According to PBEsol, K2CaSiO4 in I-42m has a cell volume per atom of 16 Å^3/atom.

At the PBEsol level, Ga5P2As2Sb in I-4m2 (+3.6% isotropic strain within the (001) plane) (remark: doubtful: the gap is so narrow that the bands may be inverted) shows a directionally averaged hole effective mass (harmonic mean) of 0.051 m0.

According to PBEsol, VSeTe in P-6m2 has a net magnetization of 0.3 μB/atom.

According to PET-OMAD-S (machine-learned potential), ordered Sn0.5Ge0.25Si0.25 in R3m has a bulk modulus B_0 of 50 GPa.

At the PET-OMAD-S+D3(BJ) (machine-learned potential) level, ordered ZnTe0.5S0.5 in P-4m2 shows a ΔH_f of -0.5 eV atom⁻¹.

At the rSCAN level, CoNiIn in P3m1 (remark: doubtful: it includes the strain energy of another functional's geometry) shows a ΔH_f of 0.1 eV atom⁻¹.

According to WC, Ag2AlGaTe4 in I-4 (remark: doubtful: it includes the strain energy of another functional's geometry) has a ΔH_f of -0.3 eV atom⁻¹.

Measurements on AlAs (F-43m) find a static permittivity of 10.06 (300 K). At the PBEsol level, AlAs shows a static ε_r of 12.

In experiments on ZnS (P63mc), the band gap is 3.83 eV (8H). At the HSE06 level, 8H-ZnS in P63mc shows a calculated band-gap energy of 3.4 eV.

As measured, MnSb (P63/mmc) has a saturation moment per atom of 1.75 μB. At the MS2 level, NiAs-type MnSb in P63/mmc (magnetic moments reversed on every other (10-10) plane) shows a net magnetization of 0.0 μB/atom.

At the PBEsol level, BaSrTi2O6 in P4/mmm (remark: doubtful) shows a directionally averaged hole effective mass (harmonic mean) of 1.103 m0.

According to PBEsol, Ag3Pd3GaSb in R3m has a ΔH_f of -0.1 eV atom⁻¹.

According to vdW-DF-C09, PdNiCo2Sn4 in P-3m1 has a ΔH_f of -0.2 eV atom⁻¹.

At the PW91 level, TiBiO3 in Pm-3m shows a D(E) averaged from about 0.2 eV below to about 0.2 eV above E_F of 0.508 states/eV per atom and a maximum atom-resolved spin moment of 0.000 Bohr magnetons.

According to SevenNet-0 (machine-learned potential), 2H-AgCoO2 (+2.25% isotropic strain within the (0001) plane) has a cell volume per atom of 12 Å^3/atom.

According to PBEsol, LaScTa2O8 in P2 (remark: doubtful) has a directionally averaged hole effective mass (harmonic mean) of 3.157 m0.

At the SevenNet-l3i5 (machine-learned potential) level, PbGeHf2O6 in P4/mmm shows a lowest optical phonon frequency at Γ (imaginary shown as negative) of -213.6 cm^-1.

At the PBEsol level, Sr2SnTiO6 in Fm-3m shows a relative energy E_rel (reference: P4/mmm structure) of -11.88 meV atom⁻¹.

In the lab, LiNbO3 (R3c) shows a smallest direct gap of 4.0 eV (single crystal, 298 K, direct transition). According to HSE06@PBE, paraelectric LiNbO3 in R-3c has a calculated direct band gap of 4.536 eV.

According to TPSS, CdSnMgO3 in Pmm2 has a conduction-band effective mass of 0.43 m0.

According to PBEsol, MgCdZnSe3 in P3m1 has an elastic stiffness c13 of 36.89 GPa, an elastic stiffness c33 of 92.71 GPa, an elastic stiffness c44 of 14.57 GPa, a ν (Hill average) of 0.351, a speed of sound (longitudinal, polycrystalline) of 4.023 km/s and a polycrystalline shear wave velocity of 1.928 km/s.

According to rev-vdW-DF2, AuCuSn2 in Imm2 (+1% isotropic strain within the (010) plane) has a calculated band-gap energy of 0.0 eV.

According to PBEsol, ordered W0.75Mo0.25 in P2/m has a shortest Mo–X distance (X in the first shell) of 2.724 Å and a longest Mo–X distance (X = first-shell neighbor) of 2.729 Å.

According to PBE, a two-dimensional structure of Ga2Se2Te has a D(E) averaged from about 0.2 eV below to about 0.2 eV above E_F of 0.285 states/eV per atom.

At the PBE level, Cu2CdSn in P-6m2 (+2.4% isotropic strain within the (11-20) plane) shows an a-axis lattice constant of 4.236 Å, a lattice parameter c of 5.123 Å, a ρ_calc of 7.734 g/cm³, a mean nearest-neighbor separation of 2.639 Å, a shortest Sn–X distance (X in the first shell) of 2.724 Å and a longest Sn–X distance (X = first-shell neighbor) of 2.726 Å.

Experimentally, Ba3In2O6 (I4/mmm) has a volume of 17.29 Å³/atom (diffraction). At the MACE-MPA-0 (machine-learned potential) level, Ba3In2O6 in I4/mmm shows a cell volume per atom of 18 Å^3/atom.

At the PBE level, Ni2Ti2N3F3 in R3 shows a net magnetization of 0.4 μB/atom.

According to HSE06, Ta3VO10 in Pm has a calculated band-gap energy of 2.9 eV.

At the r2SCAN level, FeNi4S8 in R-3m (remark: doubtful: it includes the strain energy of another functional's geometry) shows a ΔH_f of -0.4 eV atom⁻¹.

According to PBE+D3(BJ), 1T-SnSSe has a cell volume per atom of 24 Å^3/atom.

At the HSE06@PBE level, PtP2SnSe6 in C2 (-0.5% uniaxial strain along [001]) shows a calculated band-gap energy of 1.1 eV.

At the r2SCAN level, Ba4SrSn5O15 in P4/mmm shows a cell volume per atom of 14 Å^3/atom.